S14 Ti3 Tl4 (space group C2/c) | an optimally tuned hybrid with r2SCAN's spin-orbit coupling | theoretical energy gap: 2.13 eV
Hg1 Se1 Ta4 (space group P4mm) | r2SCAN+rVV10 | theoretical energy gap: 0.00 eV
MnPd15PS15 (space group P1) | HSE06 | theoretical energy gap: 0.65 eV
Cu2 Ge1 Mn1 Se4 (space group Pmn21) | HSE06 | theoretical energy gap: 1.40 eV [observed: band gap = 1.48 eV]
Na1 S10 V8 (space group Pm) | r2SCAN | theoretical energy gap: 0.00 eV
Pr3 Rh1 Te4 (space group R3m) | HSE06 (remark: 4f levels left out) | theoretical energy gap: 0.42 eV
Ge15 Mn1 Ru15 Zn1 (space group R3) | r2SCANh | theoretical energy gap: 0.00 eV
Au1 O4 V1 (space group C2/c) | r2SCAN | theoretical energy gap: 1.30 eV
quartz-type BAsO4 (space group P3121) | HSE06 | theoretical energy gap: 6.57 eV
La2Si2O7 (space group C2/m) | DD-RSH-CAM with spin-orbit coupling | theoretical energy gap: 8.13 eV
half-Heusler HfRhAs | HSE06 | theoretical energy gap: 0.99 eV
Ag1 Ca1 F1 S1 (space group Ibam) | r2SCAN+rVV10 | theoretical energy gap: 2.42 eV
K2NiF4-type Ba2PbO4 | r2SCAN | theoretical energy gap: 1.75 eV [observed: band gap = 1.7 eV (tetragonal, powder)]
O7 P2 Th1 (space group Cmcm) | HSE06 | theoretical energy gap: 7.27 eV
TaNb11Si11B (space group Amm2) | PBEsol | theoretical energy gap: 0.00 eV
As4 Mg23 N8 Sb4 Zn1 (space group Amm2) | HSE06 | theoretical energy gap: 1.58 eV
Pt1 S1 (space group P42/m) | HSE06 | theoretical energy gap: 1.25 eV [observed: Pt1 S1 (P42/mmc): optical gap = 1.4 eV (at an unstated temperature, by diffuse reflectance)]
NiSnTeO6 (space group P-31c) | HSE06 | theoretical energy gap: 2.31 eV
In1 Re3 S8 W3 (space group R3) | r2SCAN+rVV10 | theoretical energy gap: 1.13 eV
Al2 Ge1 N4 Zn1 (space group I-4) | HSE06 | theoretical energy gap: 4.10 eV
Al16 Ga7 In8 Ir1 O48 (space group P2) | HSE06 | theoretical energy gap: 2.35 eV
Al3 Ca1 N5 Si1 (space group P21) | DD-r2SCANH | theoretical energy gap: 5.98 eV
Ba2 Fe2 Ge1 O7 (space group P212121) | r2SCAN+U | theoretical energy gap: 2.96 eV
F3 K2 O3 Tc1 (space group P3m1) | r2SCAN+rVV10 | theoretical energy gap: 3.25 eV
ErPd3Si2 (space group Imma) | r2SCAN (remark: 4f levels left out) | theoretical energy gap: 0.00 eV
A-La2O3 | HSE06 | theoretical energy gap: 5.28 eV [observed: band gap = 5.5 eV]
HgBe2Te3 (space group Pmn21) | HSE06 | theoretical energy gap: 1.60 eV
F1 Ge2 S3 (space group R3) | HSE06 | theoretical energy gap: 0.71 eV
Ca3 O13 Zr5 (space group P-1) | HSE06 | theoretical energy gap: 5.61 eV
As4 Ga4 Hg1 Te4 Zn3 (space group Pm) | G0W0 with spin-orbit coupling | theoretical energy gap: 1.11 eV
Ge1 Na2 O24 P6 Sb2 Sr1 (space group C2/c) | HSE06 | theoretical energy gap: 5.12 eV
Mg1 Ni2 O4 (space group I41/amd) | HSE06 | theoretical energy gap: 1.97 eV